1. InTe [Fm-3m], at 1.5 GPa: HSE12s electronic density of states near the Fermi level (within about 0.2 eV) 0.431 states/eV per atom, avg. Fermi velocity v_F 10.58 10⁵ m/s
2. Cd4SnSe2Te3 [Imm2]: PET-OMAD-S (machine-learned potential) (remark: without LO-TO splitting) maximum zone-center phonon frequency (no LO-TO splitting) 144 cm⁻¹
3. Hg2SnSiAs4 [Ama2]: DFT-r2SCAN (remark: doubtful: it includes the strain energy of another functional's geometry) formation energy per atom 0.1 eV/atom
4. nitrogen [C2/m], P = 2 GPa: rev-vdW-DF2 electron effective mass 1.57 m₀
5. C14H9I [Pnma], at 3 GPa: DD-RSH-CAM calculated E_gap 3.8 eV
6. bcc niobium, (110) in-plane biaxial strain of +0.8%: ADP (force field) atomic volume 18 A^3/atom; vs experimental value: unstrained Nb (Im-3m): volume = 17.98 Å³/atom (diffraction)
7. FePdSb [P4/nmm], spin-parallel state: DFT-r2SCAN atomic volume 17 A^3/atom
8. nickel selenite [Pnma], (001) in-plane biaxial strain of -3%: MACE-MPA-0 (machine-learned potential) (remark: not the ground state) atomic volume 11 A^3/atom
9. Sr5SSe4 [Immm]: SevenNet-0 (machine-learned potential) G_H 22.61 GPa, E_VRH 57.60 GPa, Voigt-Reuss-Hill Poisson ratio ν_VRH 0.274, longitudinal wave velocity of the polycrystalline aggregate 4.124 km s⁻¹, S-wave velocity of the polycrystalline material 2.303 km s⁻¹, elastic-constant Debye temperature T_D 244.0 K
10. Nb2RuCo3 [R-3m]: DFT-r2SCAN atomic volume 13 A^3/atom
11. Y2S3 [P-3m1]: DFT-HSE06 B_0 72 GPa
12. LaZnHfAs3 [P21/m]: vdW-DF-C09 electronic density of states near the Fermi level (within about 0.4 eV) 0.145 states/eV per atom
13. LiPd2Sb [Fm-3m]: mBEEF formation energy per atom -0.8 eV/atom
14. Ca3Y [Cmmm]: DFT-r2SCAN lattice parameter a 4.205 Å, unit cell dimension b 6.067 Å, unit-cell parameter c 12.48 Å, mass density 2.182 g/cm³, mean nearest-neighbor separation 3.661 Å, shortest Ca nearest-neighbour distance 3.651 Å
15. Ba2ScBiO6 [P4/mmm], P4/mmm order with 33% unlike pairs: DFT-HSE06 (remark: doubtful) calculated E_gap 0.4 eV
16. CdHgZn2Te4 [Pm]: Stillinger-Weber (force field) B_0 48 GPa
17. Y8CoAg2 [C2/m]: DFT-r2SCAN atomic volume 27 A^3/atom
18. Sc2InSe [P63/mmc]: PET-OMat-S (machine-learned potential) formation energy per atom -1.0 eV/atom
19. In5GaAs3Sb3 [Pmm2]: mBEEF (remark: doubtful: it includes the strain energy of another functional's geometry) formation energy per atom -0.2 eV/atom
20. CrVO4-type aluminum phosphate: DFT-HSE06 (remark: doubtful: two programs disagree under PBEsol) formation energy per atom -2.8 eV/atom; vs experimental value: AlPO4 (phase not stated): formation enthalpy = -1733.8 kJ/mol (single crystal, 298 K)
21. RhNi2Cu2Al5 [P4mm], (001) in-plane biaxial strain of +0.5%: AM05 electronic density of states near the Fermi level (within about 0.2 eV) 0.357 states/eV per atom
22. ZrCoNi6 [P4/mmm]: vdW-DF-C09 electronic density of states near the Fermi level (within about 0.2 eV) 1.288 states/eV per atom, spin polarisation in the vicinity of the Fermi level -70.24 %, highest spin magnetic moment among all atomic sites 1.800 μ_B
23. W3Ag2Ni [P4/mmm], keeping the W3Ir2Ni lattice: HSE03 second-order elastic constant C33 397.7 GPa, second-order elastic constant C44 170.6 GPa, Voigt-Reuss-Hill Poisson ratio ν_VRH 0.371, longitudinal wave velocity of the polycrystalline aggregate 5.069 km s⁻¹, S-wave velocity of the polycrystalline material 2.293 km s⁻¹, elastic-constant Debye temperature T_D 317.7 K
24. ZrSnSe2S2 [P-4], under biaxial strain of +2.4% in the (110) plane, other dimensions fixed: DFT-PBEsol strain-induced change in total energy 2.860 meV/atom, average in-plane normal stress (+ tensile, − compressive) 0.802 GPa